DFT results

formula, space group, lab value, functional, remark, result
triclinic V2NiTe2O10, P-1, -, r2SCAN+U, -, "largest atomic magnetic moment 1.69 Bohr magnetons; net magnetization 0.00 T; lowest energy among non-FM spin configurations, referenced to FM -3 meV per magnetic atom"
Zr3Co2Zn, P4/mmm, -, r²SCAN, -, "largest atomic magnetic moment 1.56 Bohr magnetons; net magnetization 0.00 T; absolute spin polarisation at the Fermi level 0.00 %; lowest energy among non-FM spin configurations, referenced to FM -9 meV per magnetic atom"
Ba2CoH6, Fm-3m, -, r²SCAN, -, "largest atomic magnetic moment 0.47 Bohr magnetons; net magnetization 0.00 T; absolute spin polarisation at the Fermi level 0.00 %; lowest energy among non-FM spin configurations, referenced to FM -26 meV per magnetic atom"
orthorhombic WVO4, Pbcn, -, HSE06, -, "largest atomic magnetic moment 1.99 Bohr magnetons; net magnetization 0.00 T; lowest energy among non-FM spin configurations, referenced to FM -117 meV per magnetic atom"
rhombohedral BiCa3O6, R-3, -, r²SCAN, -, "largest atomic magnetic moment 0.17 Bohr magnetons; net magnetization 0.08 T; absolute spin polarisation at the Fermi level 100 %; lowest energy among non-FM spin configurations, referenced to FM 11 meV per magnetic atom"
PrCo4As12, Im-3, -, r²SCAN, 4f moments left out, "largest atomic magnetic moment 0.64 Bohr magnetons; net magnetization 0.118 T; absolute spin polarisation at the Fermi level 71 %; lowest energy among non-FM spin configurations, referenced to FM 28 meV per magnetic atom"
rhombohedral NiMg3O4, R-3m, -, r2SCAN+U, the magnetic order is undecided, "largest atomic magnetic moment 1.69 Bohr magnetons; net magnetization 0.31 T; lowest energy among non-FM spin configurations, referenced to FM 0.0 meV per magnetic atom"
monoclinic V3BaO8, Cm, -, r²SCAN, the magnetic order is undecided, "largest atomic magnetic moment 0.60 Bohr magnetons; net magnetization 0.08 T; lowest energy among non-FM spin configurations, referenced to FM 0.0 meV per magnetic atom"
orthorhombic MnMg3Te4, Pmn21, -, r²SCAN, -, "largest atomic magnetic moment 4.43 Bohr magnetons; net magnetization 0.00 T; lowest energy among non-FM spin configurations, referenced to FM -1 meV per magnetic atom"
monoclinic Ir7Cr3, C2/m, -, r²SCAN, -, "largest atomic magnetic moment 2.54 Bohr magnetons; net magnetization 0.00 T; absolute spin polarisation at the Fermi level 0.00 %; lowest energy among non-FM spin configurations, referenced to FM -86 meV per magnetic atom"
orthorhombic CrCl2F, Immm, -, r2SCAN+rVV10, -, "largest atomic magnetic moment 2.37 Bohr magnetons; net magnetization 0.00 T; lowest energy among non-FM spin configurations, referenced to FM -27 meV per magnetic atom"
tetragonal GaFe7, I4/mmm, -, r²SCAN, -, "largest atomic magnetic moment 2.71 Bohr magnetons; net magnetization 2.18 T; absolute spin polarisation at the Fermi level 35 %; lowest energy among non-FM spin configurations, referenced to FM 82 meV per magnetic atom"
hexagonal Mn2Ta, P63/mmc, -, r²SCAN, -, "largest atomic magnetic moment 2.76 Bohr magnetons; net magnetization 0.00 T; absolute spin polarisation at the Fermi level 0.00 %; lowest energy among non-FM spin configurations, referenced to FM -90 meV per magnetic atom"
rhombohedral RhNiF6, R-3, -, r2SCAN+U, -, "largest atomic magnetic moment 1.76 Bohr magnetons; net magnetization 0.37 T; lowest energy among non-FM spin configurations, referenced to FM 5 meV per magnetic atom"
orthorhombic Mn2SrF6, Pnma, -, r2SCAN+U, -, "largest atomic magnetic moment 4.21 Bohr magnetons; net magnetization 0.00 T; lowest energy among non-FM spin configurations, referenced to FM -14 meV per magnetic atom"
trigonal FeMn4Ge3, P-31m, "Mn0.8Fe0.2Ge0.6 (alloy, P63/mcm): saturation moment per atom = 1.312 μB (Sucksmith balance)", r²SCAN, -, "largest atomic magnetic moment 3.45 Bohr magnetons; net magnetization 1.58 T; absolute spin polarisation at the Fermi level 15 %; lowest energy among non-FM spin configurations, referenced to FM 90 meV per magnetic atom"
tetragonal Fe3Sr4O10, I4/mmm, -, r²SCAN, the magnetic order is undecided, "largest atomic magnetic moment 3.28 Bohr magnetons; net magnetization 0.67 T; absolute spin polarisation at the Fermi level 41 %; lowest energy among non-FM spin configurations, referenced to FM 1 meV per magnetic atom"
cubic CrTmF6, Fm-3m, -, r2SCAN+U, 4f moments left out, "largest atomic magnetic moment 2.41 Bohr magnetons; net magnetization 0.00 T; lowest energy among non-FM spin configurations, referenced to FM -1 meV per magnetic atom"
YV2Ga4, I4/mmm, -, r²SCAN, -, "largest atomic magnetic moment 1.75 Bohr magnetons; net magnetization 0.00 T; absolute spin polarisation at the Fermi level 0.00 %; lowest energy among non-FM spin configurations, referenced to FM -152 meV per magnetic atom"
pyrochlore V2Lu2O7, -, "ordered moment = 0.95 μB (powder, for V, 5 K, SQUID saturation moment per V), saturation moment per atom = 0.169 μB (pyrochlore, 4.2 K)", r2SCAN+U, -, "largest atomic magnetic moment 0.84 Bohr magnetons; net magnetization 0.19 T; lowest energy among non-FM spin configurations, referenced to FM 6 meV per magnetic atom"
cubic Co3Fe, Pm-3m, -, r²SCAN, -, "largest atomic magnetic moment 2.92 Bohr magnetons; net magnetization 2.15 T; absolute spin polarisation at the Fermi level 54 %; lowest energy among non-FM spin configurations, referenced to FM 191 meV per magnetic atom"
tetragonal PtFe2, I4/mmm, -, r²SCAN, -, "largest atomic magnetic moment 3.06 Bohr magnetons; net magnetization 1.89 T; absolute spin polarisation at the Fermi level 73 %; lowest energy among non-FM spin configurations, referenced to FM 14 meV per magnetic atom"
orthorhombic CoSeS, Pmn21, -, r²SCAN, -, "largest atomic magnetic moment 1.09 Bohr magnetons; net magnetization 0.24 T; absolute spin polarisation at the Fermi level 100 %; lowest energy among non-FM spin configurations, referenced to FM 64 meV per magnetic atom"
monoclinic Mn4As3, C2/m, -, r²SCAN, the magnetic order is undecided, "largest atomic magnetic moment 4.00 Bohr magnetons; net magnetization 0.41 T; absolute spin polarisation at the Fermi level 26 %; lowest energy among non-FM spin configurations, referenced to FM -79 meV per magnetic atom"
rhombohedral CrCaF6, R-3, -, HSE06, -, largest atomic magnetic moment 1.62 Bohr magnetons; net magnetization 0.00 T
triclinic V2GaO5, P-1, -, r2SCAN+U, -, "largest atomic magnetic moment 1.51 Bohr magnetons; net magnetization 0.00 T; lowest energy among non-FM spin configurations, referenced to FM -6 meV per magnetic atom"
Na3Ni2O5, P-1, -, r2SCAN+U, -, "largest atomic magnetic moment 1.01 Bohr magnetons; net magnetization 0.00 T; lowest energy among non-FM spin configurations, referenced to FM -3 meV per magnetic atom"
Ca2NbO4, Pbca, -, r2SCANh, -, "largest atomic magnetic moment 0.42 Bohr magnetons; net magnetization 0.00 T; lowest energy among non-FM spin configurations, referenced to FM -27 meV per magnetic atom"
antiperovskite Fe3RhN, Pm-3m, "saturation moment per atom = 1.66 μB (powder, saturation magnetisation)", r²SCAN, -, "largest atomic magnetic moment 2.74 Bohr magnetons; net magnetization 1.98 T; absolute spin polarisation at the Fermi level 78 %; lowest energy among non-FM spin configurations, referenced to FM 116 meV per magnetic atom"
tetragonal Ga5Mn2Sc, P4/mmm, -, r²SCAN, the magnetic order is undecided, "largest atomic magnetic moment 3.52 Bohr magnetons; net magnetization 0.00 T; absolute spin polarisation at the Fermi level 0.00 %; lowest energy among non-FM spin configurations, referenced to FM -1 meV per magnetic atom"
monoclinic Cr3Tl2Te6, C2/m, -, r2SCAN+rVV10, the magnetic order is undecided, "largest atomic magnetic moment 3.15 Bohr magnetons; net magnetization 0.30 T; absolute spin polarisation at the Fermi level 34 %; lowest energy among non-FM spin configurations, referenced to FM 3 meV per magnetic atom"
orthorhombic NiLi2SiO4, Pmn21, -, r2SCAN+U, -, "largest atomic magnetic moment 1.66 Bohr magnetons; net magnetization 0.00 T; lowest energy among non-FM spin configurations, referenced to FM -7 meV per magnetic atom"